DFT results

Task: estimate the r2SCAN result for trigonal ZrU3P2N4 in P-3m1.
Answer: magnetic moment per atom 0.00 μ_B/atom

Q: What does r²SCAN+rVV10, from the elastic constants give for orthorhombic zinc thorium selenide Zn2ThSe4 in Cccm?
A: The polycrystalline longitudinal sound velocity is 4.08 km/s, the shear-wave speed in the polycrystal is 2.28 km/s and the elastic Debye temperature is 262 K.

Q: What does r²SCAN+rVV10 give for rhombohedral Ta6C3S in R-3m?
A: The crystallographic density Dx is 13.50 g/cm³, the cohesive energy of the solid is 8.41 eV per atom and the electronic density of states at the Fermi level N(EF) is 0.276 per eV per atom.

Task: estimate the r²SCAN+U+rVV10 result for orthorhombic beryllium manganese fluoride BeMnF4 in Cmm2.
Answer: calculated smallest direct band-gap energy Eg,dir 5.02 eV

Q: What does HSE06 give for orthorhombic thallium silver telluride TlAgTe in Pnma?
A: The calculated Eg is 1.12 eV.

Task: estimate the r2SCAN result for tetragonal calcium gold silicide CaAu6Si2 in I4/mmm.
Answer: cell volume per atom 18.3 A^3/atom

Task: estimate the r2SCAN result for TiFeNi2 in P63/mmc.
Answer: crystallographic density Dx 7.79 g/cm³, cohesive energy of the solid 4.93 eV per atom and electronic density of states at the Fermi level N(EF) 0.651 per eV per atom

Task: estimate the HSE06 result for AgGa3Te5 in P1.
Answer: formation energy per atom -0.42 eV per atom

Q: What does PBE give for cubic zirconium boride ZrB12 in Fm-3m?
A: The cell volume per atom is 7.8 A^3/atom.
When it is measured, the volume is 7.81 Å³/atom (140 K, diffraction).

Q: What does HSE06 give for La3ScO6 in R-3?
A: The calculated smallest direct band-gap energy Eg,dir is 5.63 eV, the crystallographic density Dx is 5.64 g/cm³ and the E_compound − E_competing phases is 32 meV per atom.

Q: What does r2SCAN give for hexagonal lithium osmium boride Li2Os2B in P6_3/mmc?
A: The crystallographic density Dx is 10.18 g/cm³, the cohesive energy of the solid is 4.98 eV per atom and the electronic density of states at the Fermi level N(EF) is 0.64 per eV per atom.

Task: estimate the PBE result for tetragonal barium germanide Ba2Ge in P4_2/mnm.
Answer: magnetic moment per atom 0.00 μ_B/atom

Task: estimate the r2SCAN result for trigonal Ba2Fe5O11B in P3.
Answer: cell volume per atom 13.1 A^3/atom

Task: estimate the r²SCAN+rVV10 result for trigonal potassium palladium carbide K2PdC2 in P-3m1.
Answer: crystallographic density Dx 2.97 g/cm³, E_compound − E_competing phases -6 meV per atom and cohesive energy of the solid 4.38 eV per atom

Q: What does r2SCAN give for tetragonal calcium cadmium silicide CaCd2Si2 in I4/mmm?
A: The cell volume per atom is 21.5 A^3/atom.

Q: What does HSE06 give for gamma-TaON?
A: The calculated smallest direct band-gap energy Eg,dir is 3.66 eV.
As measured, it has a smallest direct gap of 2.59 eV (powder, optical).

Task: estimate the r2SCAN result for Na2Fe3O6 in P-1.
Answer: crystallographic density Dx 4.12 g/cm³, E_compound − E_competing phases 56 meV per atom and cohesive energy of the solid 4.67 eV per atom

Task: estimate the HSE06 result for hexagonal ordered Na0.75Li0.25O in P-6m2.
Answer: calculated smallest direct band-gap energy Eg,dir 3.79 eV

Task: estimate the r2SCAN result for cinnabar (HgS).
Answer: cell volume per atom 25.3 A^3/atom
As measured, it has a volume of 23.55 Å³/atom (diffraction).

Q: What does r2SCAN give for trigonal intermetallic Mg13Pb6 in P-3m1?
A: The formation energy per atom is -0.11 eV per atom.

Task: estimate the r²SCAN+rVV10 result for hexagonal barium bismuth telluride Ba2BiTe in P6_3/mmc.
Answer: magnetic moment per atom 0.00 μ_B/atom

Q: What does r2SCAN give for trigonal copper chloride CuCl in P-3?
A: The cell volume per atom is 20.4 A^3/atom.
In experiments on CuCl (P63mc), the volume is 21.25 Å³/atom (diffraction).

Q: What does HSE06, on r²SCAN+rVV10's cells give for monoclinic potassium thallium actinium selenide K2TlAc3Se6 in C2/m?
A: The derivative of the HSE06 energy gap with respect to ln V is 5.01 eV and the pressure coefficient of the HSE06 band gap is -145.8 meV per GPa.

Q: What does r2SCAN give for triclinic Mn5P3N8 in P1?
A: The magnetic moment per atom is 0.00 μ_B/atom.

Q: What does r2SCAN give for tetragonal potassium iron cobalt phosphide KFeCoP2 in I-4m2?
A: The cell volume per atom is 18.0 A^3/atom.

Q: What does r²SCAN+rVV10 give for cubic sodium ruthenium phosphide NaRuP3 in P2_13?
A: The cell volume per atom is 18.0 A^3/atom.

Q: What does r2SCAN give for T1-Mo5Si3?
A: The formation energy per atom is -0.40 eV per atom.
As measured, it has a formation enthalpy of -285 kJ/mol (298 K).

Q: What does PBE give for orthorhombic intermetallic TaIr in Cmcm?
A: The cell volume per atom is 16.6 A^3/atom.
In the lab, TaIr (Pmma) shows a volume of 15.47 Å³/atom (diffraction).

Q: What does r²SCAN+rVV10 give for orthorhombic lithium vanadium fluoride LiVF3 in Fddd?
A: The cell volume per atom is 10.7 A^3/atom.

Task: estimate the r2SCAN result for Li3FeZrN3 in R3m.
Answer: cell volume per atom 9.9 A^3/atom

Q: What does GW (G0W0@r²SCAN) give for orthorhombic rubidium oxide Rb2O2 in Immm?
A: The calculated Eg is 4.55 eV.

Q: What does r2SCAN give for SrMoO4 in F-43m?
A: The magnetic moment per atom is 0.00 μ_B/atom.